Calculated properties

According to AM05, IrEuGe3 (space group I4mm) has a ΔH_f of -0.64 eV atom⁻¹.

At the RPA level, NbPt3 (space group P21/m) (on the r2SCAN structure) shows a ΔH_f of -0.72 eV atom⁻¹.

At the vdW-DF2 level, chalcopyrite InAgS2 shows a ΔH_f of -0.51 eV atom⁻¹.

At the PBE+D3 level, orthorhombic Co2Si shows a ΔH_f of -0.54 eV atom⁻¹. Experimentally, it has a formation enthalpy of -123 kJ/mol (powder, 298 K, Knudsen effusion mass spectrometry).

According to r²SCAN+rVV10, corrected for spin-orbit coupling, Li2MoO6Te (space group P2_1/c) has a ΔH_f of -1.96 eV atom⁻¹.

At the HSEsol level, CuLaOSe (space group P4/nmm) shows a ΔH_f of -2.25 eV atom⁻¹.

According to GGA-PBEsol, EuLi2GeS4 (space group I-42m) has a ΔH_f of -1.26 eV atom⁻¹.

At the LAK level, B3 BeSe shows a ΔH_f of -0.86 eV atom⁻¹.

At the GGA-PBEsol level, Nd2Te3 (space group Pnma) shows a ΔH_f of -1.47 eV atom⁻¹. In experiments on Nd2Te3 (phase not stated), the formation enthalpy is -190 kcal/mol (298 K).

According to GGA-PBE, half-Heusler BiPtLu (space group F-43m) has a ΔH_f of -0.96 eV atom⁻¹.

At the r²SCAN+rVV10, corrected for spin-orbit coupling level, SnBa2CsS4Cl (space group P2_1/c) shows a ΔH_f of -1.86 eV atom⁻¹.

According to r²SCAN, Pb2NbO8Se2Cl (space group P2_1) has a ΔH_f of -1.57 eV atom⁻¹.

According to optB88-vdW, B2 AuTm has a ΔH_f of -0.96 eV atom⁻¹.

According to BLYP, CsTbCdSe3 (space group Cmcm) has a ΔH_f of -1.42 eV atom⁻¹.

According to r²SCAN0, A15 AlNb3 has a ΔH_f of -0.29 eV atom⁻¹. Experimentally, it has a formation enthalpy of -77 kJ/mol (powder, 298 K, Knudsen effusion vapour pressure).

At the r²SCAN+rVV10 level, Ga3Fe (space group P4_2/mnm) shows a ΔH_f of -0.11 eV atom⁻¹. When Ga3Fe (P42/mnm) is measured, the formation enthalpy is -99.2 kJ/mol (powder, 298 K, direct synthesis calorimetry).

At the optB88-vdW level, SrHfO3 (space group Pnma) shows a ΔH_f of -3.67 eV atom⁻¹. As measured, it has a formation enthalpy of -3.697 eV/atom (298 K, Kubaschewski's thermochemical tables).

At the HSEsol level, beta-HfB2O5 shows a ΔH_f of -3.04 eV atom⁻¹.

At the optB86b-vdW level, Ti2SrBaO6 (space group Fm-3m) shows a ΔH_f of -3.37 eV atom⁻¹.

According to r²SCAN+D3, defect chalcopyrite Ga2HgS4 has a ΔH_f of -0.68 eV atom⁻¹.

At the r²SCAN+D4 level, paraelectric SbSI shows a ΔH_f of -0.37 eV atom⁻¹. In the lab, SbSI (phase not stated) shows a formation enthalpy of -25.4 kcal/mol (vapour pressure measurement).

At the PBE0 level, InCl3 (space group C2/m) shows a ΔH_f of -1.26 eV atom⁻¹. Experiment gives it a formation enthalpy of -128.4 kcal/mol (298 K).

According to rVV10, delafossite PdCoO2 has a ΔH_f of -1.03 eV atom⁻¹.

According to rVV10, Mo2S3 (space group P2_1/m) has a ΔH_f of -0.72 eV atom⁻¹. When it is measured, the formation enthalpy is -387 kJ/mol (298 K).

At the SCAN level, rock-salt LaSe (space group Fm-3m) shows a ΔH_f of -2.20 eV atom⁻¹. When LaSe (Fm-3m) is measured, the formation enthalpy is -398.5 kJ/mol (298.15 K, derived from measured atomisation enthalpy, Knudsen effusion mass spectrometry).

At the r²SCANh level, Sr(N3)2 (space group Fddd) shows a ΔH_f of -0.20 eV atom⁻¹. In experiments on Sr(N3)2 (Fddd), the formation enthalpy is 8.8 kJ/mol (298 K).

According to SCAN, CrSrO4 (space group P2_1/c) has a ΔH_f of -2.57 eV atom⁻¹. In experiments on CrSrO4 (P21/c), the formation enthalpy is -1435 kJ/mol (monoclinic).

At the PBE+D3 level, BiPS4 (space group Ibca) shows a ΔH_f of -0.35 eV atom⁻¹.

According to MACE-MPA-0 (a learned potential that was trained on PBE), at its own relaxed structure and not DFT's, antifluorite K2S has a ΔH_f of -1.06 eV atom⁻¹. When it is measured, the formation enthalpy is -376.56 kJ/mol (single crystal, 298 K).

According to r²SCAN0, α-NbBiO4 has a ΔH_f of -2.29 eV atom⁻¹.

According to vdW-DF3-opt2, baddeleyite-type HfO2 has a ΔH_f of -3.73 eV atom⁻¹. Experiment gives HfO2 (P21/c) a formation enthalpy of -1117.6 kJ/mol, or -3.861 eV/atom (monoclinic, 298 K, combustion calorimetry).

At the r²SCAN+D3 level, claudetite (As2O3) shows a ΔH_f of -1.28 eV atom⁻¹. When it is measured, the formation enthalpy is -156.2 kcal/mol (claudetite, single crystal, 298 K).